Calculated properties

When Co4IrNiAl2 in Cmmm is calculated with MACE-MPA-0 (machine-learned potential) (remark: without LO-TO splitting), the top zone-centre optical mode is 317 cm^-1.

When Ba3ZnP2O in P4/mmm is calculated with DFT-PBEsol, the lowest zone-center optical phonon frequency (negative if imaginary) is -127.1 cm^-1.

We ran HSEsol on intermetallic Sc4PtNi2Sn in R-3m and found that its atomic volume is 17 Å³/atom.

We ran rVV10 on C14H8S6 in P21/c (under 2 GPa pressure) and found that its lowest zone-center optical phonon frequency (negative if imaginary) is 17.74 cm^-1.

We ran DFT-PBEsol on intermetallic La4Pt3Au in Pmm2 and found that its E_form is -1.0 eV atom⁻¹.

We ran WC on VPO5 in P42/mbc (-1% uniaxial strain along [001]) and found that its atomic volume is 12 Å³/atom. Measurements on unstrained VPO5 (Pnma) find a volume of 11.87 Å³/atom (diffraction).

When Ba2UMnS6 in Fm-3m (+1.5% uniaxial strain along [110]) is calculated with r2SCAN+SOC, the maximum local spin moment is 4.003 μ_B and the maximum absolute site-resolved orbital moment m_orb is 0.426 μ_B.

We ran rVV10 on NiCO5 in P1 (↑↑↓↓ spin order) and found that its computed bandgap is 0.7 eV.